Crystal & Symmetry & Functional & Theoretical band gap [eV] & experimental value \\
\hline
dicalcium magnesium disilicate (Ca2MgSi2O7) & P21/c, no. 14 & DD-r²SCANH & 8.5 & Ca2MgSi2O7 (P-421m): optical gap 7.0 eV (roughly, between 10 K and room temperature, from the excitation spectra of Eu²⁺) \\
lithium beryllium silicate (Li2BeSiO4) & I-4, no. 82 & r2SCAN & 7.1 & - \\